According to PET-OMAD-S+D3(BJ) (machine-learned potential), Si substituting for Ga in In2GaAlAs4 in R3m (1 in 4) has a substitution energy of 0.83 eV.

At the PBE+D3(BJ) level, a (001)-oriented AlCu surface in Pmmn, #59 (5.2 Å thick film) shows a mean density of states in a window of roughly ±0.2 eV centred on EF of 0.334 states/eV per atom.

According to PET-OMAD-S+D3(BJ) (machine-learned potential), a (010)-oriented AgCuS surface in Cmcm, #63 (13.7 Å thick film) has a surface energy of 0.87 J/m^2.

At the rev-vdW-DF2 level, a freestanding sheet of AlCl3 in C2/m, #12 (2L) shows an ionization potential (IP) of 7.95 eV.

According to PBEsol, Ta6SnPb in Pm-3, #200 has a ρ of 15.86 g/cm^3, a mean distance to the closest neighbouring atom of 2.703 Å, a lattice parameter a of 5.287 Å, a mean separation ⟨d⟩ between tin and its 12 closest neighbors of 2.950 Å and a mean separation ⟨d⟩ between lead and its 12 closest neighbors of 2.961 Å.

At the LDA level, a (100)-oriented ordered Zr0.5Ti0.5Si surface in Pmn2_1, #31 (3.7 Å thick film) shows a vacuum work function of 4.25 eV.

According to WC, a (001)-oriented TaW2 surface in Fmmm, #69 (20.3 Å thick film) (remark: doubtful: it includes the strain energy of another functional's geometry) has a surface energy of 3.61 J/m^2.

At the r²SCAN level, a neutral vacant Ta site (site 2 of 2) in HfTa4C5 in Immm, #71 (relative to the pure elements, supercell of 30 atoms) (remark: doubtful: it includes the strain energy of another functional's geometry) shows an energy of formation of 4.56 eV.

At the LDA level, Sb on the Te site (next to 3 Mo) in NbMoTe4 in P-6m2, #187 (+2.4% equibiaxial strain parallel to (0001), Sb doping level 25%) (remark: doubtful) shows a mean density of states in a window of roughly ±0.4 eV centred on EF of 0.842 states/eV per atom.

According to PET-OMAD-S (machine-learned potential), SnSi5 in P3m1, #156 has a B0 of 76 GPa.

According to PBEsol, a (110)-oriented film of SnPtTe4 (≈11-Å-thick layer, film plane {100} in the underlying cubic frame, outermost Pt exchanged for Ti) has a mean distance to the closest neighbouring atom of 2.708 Å, a separation of the outermost nuclei along the surface normal of 8.925 Å and a distance from a substituted site to the nearest host atom in the film of 2.605 Å.

According to r2SCAN+rVV10, PbSnO2 in Pmm2, #25 (remark: doubtful: it includes the strain energy of another functional's geometry) has an E_form of -1.34 eV per atom.

According to PBEsol, a neutral vacant N site (next to 1 Nb, 3 Ta and 1 V) in Ta3Nb2VN6 in P3, #143 (relative to the pure elements, supercell of 36 atoms) (remark: doubtful: it includes the strain energy of another functional's geometry) has an energy of formation of 4.05 eV.

According to r²SCAN, a (11-20)-oriented ZnCd2Se2Te surface in P3m1, #156 (4.4 Å thick film) has an ionization potential (IP) of 5.87 eV.

According to HSE06@PBE, a (100)-oriented ordered AgI0.5Br0.5 surface in P4/nmm, #129 (8.6 Å thick film) has a computed minimum vertical band gap of 2.428 eV.

According to PET-OMAD-S (machine-learned potential), In3P2As in I-4m2, #119 has a V/N of 26.3 Å³/atom.

According to LDA, a (110)-oriented body-centered tetragonal In surface (4.9 Å thick film) has a vacuum work function of 4.14 eV. Experimentally, In (I4/mmm) has a work function of 4.12 eV.

According to PW91, CrB-type ZrNi (remark: doubtful: it includes the strain energy of another functional's geometry) has an E_form of -0.50 eV per atom. Experimentally, it has a formation enthalpy of -101 kJ/mol, or -0.523 eV per atom (give or take 0.016, by direct synthesis calorimetry).

At the PET-OMat-S+D3(BJ) (machine-learned potential) level, GaAl2As2Sb in P3m1, #156 shows an E_form of -0.23 eV per atom.

According to PBE, Ge4TeSe3 in R3m has an E_form of -0.18 eV per atom.

At the r²SCAN level, a (10-10)-oriented WAl5 surface in P6_322, #182 (12.8 Å thick film) shows a mean density of states in a window of roughly ±0.2 eV centred on EF of 0.310 states/eV per atom.

According to r²SCAN, a (100)-oriented Y2Pd2Pb surface in P4/mbm, #127 (3.9 Å thick film) (remark: doubtful) has a mean density of states in a window of roughly ±0.2 eV centred on EF of 0.676 states/eV per atom.

At the HSE06 level, Al2NP in R3m, #160 (remark: doubtful: the step to a band edge, which was taken from another method's bands, may not hold here) shows a computed Eg of 0.00 eV.

According to PBE+D3(BJ), a freestanding sheet of skippenite (Bi2Se2Te) in R-3m, #166 (2L) has an ionization potential (IP) of 5.50 eV.

According to HSE06@PBE, Al3PSb2 in Cm, #8 has a computed largest energy gap near the Fermi level of 1.512 eV and a computed energy of the lowest unoccupied state relative to the highest occupied state of 1.512 eV.

At the PW91 level, RbAuI2Br in P-1, #2 (remark: doubtful: it includes the strain energy of another functional's geometry) shows an E_form of -0.85 eV per atom.

At the PBE level, a (100)-oriented RbCuTe surface in P4/nmm, #129 (4.7 Å thick film) shows an ionization potential (IP) of 2.35 eV.

According to PBE, HfZrGe2O8 in P422 has an E_form of -2.53 eV per atom.

According to SevenNet-0 (machine-learned potential), scheelite HfGeO4 has a V/N of 10.5 Å³/atom. When it is measured, the volume is 10.34 Å³/atom (diffraction).

At the PBE+D3(BJ) level, BiSbS3 in P-1, #2 shows a lattice parameter a of 3.943 Å, a lattice constant b of 6.903 Å and a unit-cell parameter c of 9.394 Å.

According to r²SCAN, InGaSbBi in R3m, #160 (remark: doubtful) has an E_form of -0.08 eV per atom.

At the PBE level, a (010)-oriented film of Zr3RuW2Si3 (t_film ≈ 12 Å, surface ∥ parent {10-10}_hex) shows a mean density of states in a window of roughly ±0.2 eV centred on EF of 0.770 states/eV per atom.